DFT results

Measurements on unstrained WNi4 (I4/m) find a volume of 11.67 Å³/atom (diffraction).
Q: What does r2SCAN meta-GGA give for D1a WNi4 (under uniaxial strain of -2.4% in the [110] direction)?
A: The atomic volume is 11.3 Å³/atom.

When CsAuO (I4/mmm) is measured, the volume is 26.54 Å³/atom (diffraction).
Q: What does DFT (PBEsol) give for CsAuO [Cmcm]?
A: The atomic volume is 29.7 Å³/atom.

Q: What does SevenNet-l3i5 (machine-learned potential) give for ZrV4W [F-43m] (at 6 GPa)?
A: The atomic volume is 15.0 Å³/atom.

Q: What does OFR2 give for Hf2ZrIn3 [Cmmm]?
A: The atomic volume is 21.0 Å³/atom.

Task: estimate the HSE06+D3(BJ) result for HfZrTiS6 [P3m1].
Answer: atomic volume 20.2 Å³/atom

Q: What does DFT (PBEsol) give for ordered In0.2Ga0.4Al0.4N [R3m]?
A: The atomic volume is 11.8 Å³/atom.

Task: estimate the DFT-LDA result for CdPbF6 [R-3].
Answer: atomic volume 14.3 Å³/atom

Task: estimate the HSE06 hybrid DFT result for Pb6SiO8 [F-43m].
Answer: atomic volume 20.3 Å³/atom

Q: What does r2SCAN meta-GGA give for NaRb2TlF6 [R-3] ((0001) in-plane biaxial strain of -0.75%)?
A: The atomic volume is 16.9 Å³/atom.

Q: What does TM give for ScFeO3 [Amm2] (remark: not the ground state)?
A: The atomic volume is 12.8 Å³/atom.

In experiments on TiO2 (I41/amd), the volume is 11.35 Å³/atom (298 K, diffraction).
Task: estimate the DFT (PBEsol) result for anatase (titanium dioxide).
Answer: atomic volume 11.3 Å³/atom

Task: estimate the PET-OMAD-S (machine-learned potential) result for ordered Sn0.375Si0.125Ge0.5 [P-43m].
Answer: atomic volume 26.5 Å³/atom

Q: What does HSE06+D3(BJ) give for HfZr2S2Se4 [P3m1] ((0001) in-plane biaxial strain of -0.75%)?
A: The atomic volume is 22.7 Å³/atom.

Task: estimate the MACE-MPA-0 (machine-learned potential) result for Tl2PdCl3Br [Amm2] (under uniaxial strain of -0.8% in the [001] direction).
Answer: atomic volume 34.7 Å³/atom

Task: estimate the HSE06 hybrid DFT result for CsRbNa2Ti2O6 [Amm2].
Answer: atomic volume 15.5 Å³/atom

Q: What does PET-OMAD-S (machine-learned potential) give for cesium potassium antimonide (CsK2Sb) [Fm-3m]?
A: The atomic volume is 38.9 Å³/atom.

Task: estimate the r2SCAN meta-GGA result for Ga2Al2N3P [Cmm2] ((001) in-plane biaxial strain of +1.5%).
Answer: atomic volume 13.2 Å³/atom

Q: What does r2SCAN meta-GGA give for In2Ga5N7 [R3m]?
A: The atomic volume is 12.5 Å³/atom.

Q: What does DFT (PBEsol) give for Ti6PtAl [Pm-3]?
A: The atomic volume is 15.8 Å³/atom.

As measured, CaMg2Sb2 (P-3m1) has a volume of 28.51 Å³/atom (diffraction).
Q: What does DFT (PBEsol) give for CaMg2Sb2 [P-3m1]?
A: The atomic volume is 27.9 Å³/atom.

Task: estimate the DFT (PBEsol) result for Cs2TeICl5 [I4mm].
Answer: atomic volume 34.1 Å³/atom

Task: estimate the DFT (PBEsol) result for Cs4H4Se3S [Cm].
Answer: atomic volume 31.7 Å³/atom

Q: What does DFT-LDA give for HfTi2N [Cmmm]?
A: The atomic volume is 14.1 Å³/atom.

Task: estimate the HISS result for Y2ZnFe3 [R-3m] (remark: doubtful).
Answer: atomic volume 19.5 Å³/atom

Task: estimate the MACE-MPA-0 (machine-learned potential) result for BaMnGa2Ge [P4/mmm] ((100) in-plane biaxial strain of -1.2%).
Answer: atomic volume 21.9 Å³/atom

Task: estimate the PET-OMat-S+D3(BJ) (machine-learned potential) result for BeCd2Te3 [Cmc21].
Answer: atomic volume 29.6 Å³/atom

Task: estimate the DFT (PBEsol) result for CaZnAl [Imma].
Answer: atomic volume 19.8 Å³/atom

In the lab, CrB4 (Immm) shows a volume of 7.45 Å³/atom (diffraction).
Task: estimate the MS-PBEl result for CrB4 [Immm].
Answer: atomic volume 7.4 Å³/atom

Experimentally, unstrained MgTe (P63mc) has a volume of 33.00 Å³/atom (diffraction).
Task: estimate the mBEEF result for MgTe [R3m] (+1% biaxial strain in the (0001) plane).
Answer: atomic volume 34.2 Å³/atom

Q: What does TM give for In2Ge2S7 [Fd-3m]?
A: The atomic volume is 20.3 Å³/atom.

Task: estimate the r²SCAN+rVV10 result for TaW2S2Se4 [P3m1].
Answer: atomic volume 20.3 Å³/atom

Q: What does r2SCAN meta-GGA give for CdIn2SiN4 [I-42m]?
A: The atomic volume is 13.6 Å³/atom.